Calculations on Ag2CrO2 (P-3m1, no. 164) (parallel spins) with HSE12s yield a magnetic moment per atom of 0.59 μB/atom.

Calculations on YMn2B6 (Immm) with TM (remark: doubtful) yield a R(589 nm) of 52.65 %, a 589 nm refractive index of 2.577, an extinction coefficient at 589 nm of 2.996, a 193 nm refractive index of 1.983 and an extinction coefficient at 193 nm of 2.068.

With r2SCAN, we obtain for Cd5Zn2S6Se (R3m, no. 160) a harmonic mean of the directional hole effective masses of 0.385 m_e.

Calculations on TiRuAl5 (P4/mmm, no. 123) (under biaxial strain of -2% in the (001) plane) with rMS-RPBEl yield a V/N of 15.9 A^3/atom.

Calculations on ZrSe2 (P4/nmm, no. 129) with PBEsol yield a V/N of 21.0 A^3/atom.

Calculations on AlBN2 (P3m1) with r2SCAN yield a second-order elastic constant C13 of 114.9 GPa, a second-order elastic constant C33 of 664.9 GPa, a second-order elastic constant C44 of 132.0 GPa, a νH of 0.263, a Vickers hardness predicted by an empirical model of 22.15 GPa and a longitudinal wave velocity of the polycrystalline aggregate of 11.72 km s⁻¹.

Calculations on AgBC4P4 (P-43m) with HSE06 yield an optical absorption threshold at 10 per micron of 4.174 eV, a R(589 nm) of 11.16 %, a 589 nm refractive index of 2.003, an extinction coefficient at 589 nm of 0.000, a 193 nm refractive index of 1.541 and an extinction coefficient at 193 nm of 0.943.

With r2SCAN, we obtain for ZrPd7Pt (Imm2, no. 44) (with the lattice vectors of WPd7Pt) a calculated band gap of 0.00 eV.

Calculations on IrNiCu2 (C2/m) (+2% biaxial strain in the (100) plane, other dimensions held) with HSE12s+SOC yield a calculated band gap of 0.00 eV.

Calculations on ordered HfSe0.25S0.75Te (Cm, no. 8) with rev-vdW-DF2 yield an E_form of -1.21 eV atom⁻¹.

With r2SCAN, we obtain for zinc-blende Si0.5Ge0.5 (+1% uniaxial strain parallel to [001]) a harmonic mean of the directional hole effective masses of 0.162 m_e, a strain energy of 0.759 meV per atom and an axial stress under uniaxial loading (tensile positive) of 1.222 GPa.

Calculations on ordered Sr0.5Ca0.5Y2O4 (F-43m, no. 216) with HSE06 yield a calculated smallest valence-to-conduction band gap at the same k-point of 5.759 eV, a modulus of rigidity (Hill average) of 47.20 GPa, a VRH Young's modulus of 125.0 GPa, a second-order elastic constant C11 of 161.2 GPa, a second-order elastic constant C12 of 97.16 GPa and a second-order elastic constant C44 of 61.25 GPa.

Calculations on Y2Co5P2 (P4/mmm) with r2SCAN yield a D(E) averaged from about 0.2 eV below to about 0.2 eV above EF of 0.466 states/eV per atom, a spin polarisation near the Fermi level of 12.49 % and a maximum local spin moment of 1.403 Bohr magnetons.

Calculations on Sc8AsP3Te4 (R-3m) (on the lattice of Sc8AsP3Se4) with HSE06 yield a D(E) averaged from about 0.4 eV below to about 0.4 eV above EF of 0.304 states/eV per atom.

With PBEsol, we obtain for Fe5Al6 (Immm) (+1% biaxial strain in the (010) plane) an a of 4.031 Å, a lattice constant b of 5.835 Å, a c-axis length of 11.95 Å, a density ρ of 5.213 g/cm^3, an average nearest-neighbor distance ⟨dNN⟩ of 2.443 Å and a shortest Al nearest-neighbour distance of 2.434 Å.

With MACE-MPA-0 (machine-learned potential), we obtain for YbLa2O4I (P4/mmm, no. 123) a V/N of 19.6 A^3/atom.

Calculations on B2S2O9 (C2) (at 3 GPa) with MS1 yield a calculated band gap of 8.18 eV.

Calculations on In2CS (I-42d) with PBEsol yield an optical absorption threshold at 10 per micron of 2.265 eV, a R(589 nm) of 29.42 %, a 589 nm refractive index of 3.319, an extinction coefficient at 589 nm of 0.395, a 193 nm refractive index of 1.732 and an extinction coefficient at 193 nm of 1.917.

Calculations on Y3Li4Ge4 (Immm, no. 71) with PET-OMat-S (machine-learned potential) yield a min. optical phonon freq. at Γ (imag. as negative) of 67.57 cm^-1.

Calculations on MgSnSe2 (P4/nmm, no. 129) with r2SCAN yield an a of 4.129 Å, a c-axis length of 22.93 Å, a density ρ of 5.113 g/cm^3 and an average nearest-neighbor distance ⟨dNN⟩ of 2.726 Å.

In experiments on CdGeP2 (I-42d), the formation enthalpy is -0.252 eV/atom. Calculations on CdGeP2 chalcopyrite with WC (remark: doubtful: it includes the strain energy of another functional's geometry) yield an E_form of -0.09 eV atom⁻¹.

Calculations on CoPt6Al (P4/mmm) with PBEsol yield a magnetic moment per atom of 0.00 μB/atom.

Measurements on unstrained CdTiO3 (Pnma) find a band gap of 2.8 eV (powder, diffuse reflectance). With EV93, we obtain for CdTiO3 (Pnma) (+0.8% uniaxial strain along [001]) a calculated smallest valence-to-conduction band gap at the same k-point of 2.349 eV.

Calculations on VWMoMn (P-43m, no. 215) with r2SCAN yield a D(E) averaged from about 0.4 eV below to about 0.4 eV above EF of 0.495 states/eV per atom and a relative energy vs. F-43m ordering of 3.249 meV per atom.

Calculations on LuIn3 (Pm-3m, no. 221) (with the lattice vectors of NpIn3) with PBEsol yield a bulk modulus B of 56 GPa.

With r2SCAN+rVV10, we obtain for Ti5Ta (P-62m, no. 189) a V/N of 17.3 A^3/atom.

With HSE06, we obtain for LaCeCu2Si2 (P-3m1, no. 164) a calculated band gap of 0.00 eV.

Calculations on BaSr2Cu4 (Immm, no. 71) with HISS yield a D(E) averaged from about 0.2 eV below to about 0.2 eV above EF of 0.420 states/eV per atom.

Calculations on SbB3P3As (Cm, no. 8) with PBEsol yield a calculated band gap of 0.00 eV.

With MACE-MPA-0 (machine-learned potential), we obtain for BaZn2Si (R3m) a min. optical phonon freq. at Γ (imag. as negative) of 69.14 cm^-1.

With r2SCAN+D3(BJ)-ATM, we obtain for ordered Zr0.5Ti2.5C2 (P3m1, no. 156) a D(E) averaged from about 0.2 eV below to about 0.2 eV above EF of 0.294 states/eV per atom.

With HSE06, we obtain for Ti2MoNi (P4/mmm) (on the lattice of Ti2MoPd) (remark: doubtful) a second-order elastic constant C11 of 221.2 GPa and a second-order elastic constant C12 of 111.3 GPa.